First-principles data

According to SCAN, orthorhombic tantalum pentoxide (Ta2O5) [Pmm2] has a calculated smallest direct gap of 3.062 eV. Measurements on Ta2O5 (Amm2) find a band gap of 4.0 eV (powder, diffuse reflectance).